rutile-type silicon dioxide, -3% uniaxial strain along [100]; r2SCAN meta-GGA (remark: without LO-TO splitting); highest optical phonon frequency at Γ: 975 cm-1; vs expt.: unstrained SiO2 (rutile (stishovite), P42/mnm): highest zone-centre phonon = 967 cm⁻¹ (Raman scattering)